Task: estimate the r²SCAN result for Sr2RhO4 (distrontium rhodate) (space group No. 139) (remark: the magnetic order is undecided).
Answer: largest local moment 0.59 μB, magnetisation μ_0M 0.14 T, absolute spin polarisation at the Fermi level 91 % and energy advantage of parallel spin alignment over the best alternative arrangement 1 meV per magnetic atom

Q: What does r²SCAN give for Sc2Fe3Ga (space group No. 166)?
A: The largest local moment is 2.47 μB, the magnetisation μ_0M is 0.00 T, the absolute spin polarisation at the Fermi level is 0.00 % and the energy advantage of parallel spin alignment over the best alternative arrangement is -22 meV per magnetic atom.

Q: What does r²SCAN give for Fe6Ga2B (space group No. 225)?
A: The largest local moment is 2.47 μB, the magnetisation μ_0M is 1.61 T and the absolute spin polarisation at the Fermi level is 59 %.

Q: What does r²SCAN give for TlUO3 (space group No. 221)?
A: The largest local moment is 0.92 μB, the magnetisation μ_0M is 0.00 T and the energy advantage of parallel spin alignment over the best alternative arrangement is -14 meV per magnetic atom.

Q: What does r²SCAN give for Pu2Mo2C3 (space group No. 12)?
A: The largest local moment is 4.15 μB, the magnetisation μ_0M is 0.00 T, the absolute spin polarisation at the Fermi level is 0.00 % and the energy advantage of parallel spin alignment over the best alternative arrangement is -15 meV per magnetic atom.

Task: estimate the r²SCAN result for Pr6P5 (space group No. 12) (remark: 4f moments left out; the magnetic order is undecided).
Answer: largest local moment 0.03 μB, magnetisation μ_0M 0.04 T and absolute spin polarisation at the Fermi level 22 %

Q: What does r²SCAN give for Tm5Cd3 (space group P4/mmm) (remark: 4f moments left out; the magnetic order is undecided)?
A: The largest local moment is 0.28 μB, the magnetisation μ_0M is 0.00 T, the absolute spin polarisation at the Fermi level is 0.00 % and the energy advantage of parallel spin alignment over the best alternative arrangement is -1 meV per magnetic atom.

Q: What does r²SCAN give for Magnéli phase V5O9 (space group No. 2)?
A: The largest local moment is 1.29 μB, the magnetisation μ_0M is 0.58 T and the energy advantage of parallel spin alignment over the best alternative arrangement is 17 meV per magnetic atom.

Q: What does r2SCAN+U give for HgFe2(AsO4)2(OH)2 (space group No. 14)?
A: The largest local moment is 3.99 μB, the magnetisation μ_0M is 0.00 T and the energy advantage of parallel spin alignment over the best alternative arrangement is -57 meV per magnetic atom.

Q: What does r²SCAN give for Fe2Pd (space group No. 227)?
A: The largest local moment is 2.91 μB, the magnetisation μ_0M is 1.78 T, the absolute spin polarisation at the Fermi level is 52 % and the energy advantage of parallel spin alignment over the best alternative arrangement is 183 meV per magnetic atom.

Task: estimate the r²SCAN result for MnPtZn2 (space group No. 59).
Answer: largest local moment 3.92 μB, magnetisation μ_0M 0.00 T, absolute spin polarisation at the Fermi level 0.00 % and energy advantage of parallel spin alignment over the best alternative arrangement -27 meV per magnetic atom

Task: estimate the r2SCAN+U result for inverse spinel NFO (space group No. 74).
Answer: largest local moment 3.96 μB and magnetisation μ_0M 0.32 T
In experiments on NiFe2O4 (Fd-3m), the ordered moment is 4.73 μB (for Fe, octahedral site, neutron diffraction). In experiments on NiFe2O4 (spinel, Fd-3m), the saturation magnetisation is 0.34 T (293 K).

Task: estimate the r²SCAN result for SmMnSi2 (space group No. 63) (remark: 4f moments left out).
Answer: largest local moment 3.10 μB, magnetisation μ_0M 0.00 T, absolute spin polarisation at the Fermi level 0.00 % and energy advantage of parallel spin alignment over the best alternative arrangement -44 meV per magnetic atom
In the lab, it shows a saturation moment per atom of 0.475 μB (powder, 4.2 K, magnetisation extrapolated to infinite field).

Q: What does r²SCAN give for Hf2Mn (space group Fd-3m)?
A: The largest local moment is 3.04 μB, the magnetisation μ_0M is 0.00 T, the absolute spin polarisation at the Fermi level is 0.00 % and the energy advantage of parallel spin alignment over the best alternative arrangement is -120 meV per magnetic atom.

Task: estimate the r²SCAN result for Sc5As2 (space group No. 15).
Answer: largest local moment 0.23 μB, magnetisation μ_0M 0.11 T, absolute spin polarisation at the Fermi level 4 % and energy advantage of parallel spin alignment over the best alternative arrangement 7 meV per magnetic atom

Q: What does r²SCAN give for SrCo2Ga3 (space group No. 191)?
A: The largest local moment is 1.40 μB, the magnetisation μ_0M is 0.00 T, the absolute spin polarisation at the Fermi level is 0.00 % and the energy advantage of parallel spin alignment over the best alternative arrangement is -77 meV per magnetic atom.